DFT results

Q: What does PBEsol on HSE06 bands with spin–orbit coupling give for Zn2MgO3 (I-4m2, tetragonal) ((001) biaxial strain, ε = +1%)?
A: The mean mobility of electrons over crystal directions at 300 K is 246.4 cm²/Vs, the 300 K electron mobility averaged within the strain plane is 248.6 cm²/Vs and the out-of-plane electron mobility at 300 K under in-plane strain is 242.0 cm²/Vs.

Task: estimate the r2SCAN result for SrPdAuSi2 (I-4m2) (+2.4% uniaxial strain along [110], other dimensions held).
Answer: lowest optical phonon frequency at Γ (imaginary shown as negative) 47.97 1/cm

Q: What does PET-OMAD-S (machine-learned potential) give for Hf3BN2 (Immm, orthorhombic) (remark: without LO-TO splitting)?
A: The highest phonon wavenumber at q = 0 (without LO–TO splitting) is 671 1/cm.

Q: What does PBEsol give for Nb2InAlO8 (P2, monoclinic) (remark: doubtful)?
A: The harmonic average of the effective mass of holes over crystal directions is 1.784 mₑ.

Task: estimate the MACE-MPA-0 (machine-learned potential) result for MgGaZnTa (I-4m2, tetragonal) (same cell size and shape as TaZnGaAl).
Answer: lowest optical phonon frequency at Γ (imaginary shown as negative) 121.7 1/cm

Task: estimate the PBEsol result for CaK2GeO4 (I-4, tetragonal).
Answer: average electron effective mass 0.44 mₑ

Q: What does HSE06 give for L12 Ni3Mn (Pm-3m, cubic) (-2% strain applied along the [001] axis)?
A: The theoretical energy band gap is 0.00 eV.
When unstrained Ni3Mn (ordered fcc, Pm-3m) is measured, the band gap is 0 eV (metallic, no gap).

Q: What does N12-SX give for B2 GaCo (Pm-3m, cubic) ((111) biaxial strain, ε = +3%)?
A: The average volume per atom is 12.0 Å³ per atom.
Experimentally, unstrained GaCo (Pm-3m) has a volume of 11.98 Å³/atom (diffraction).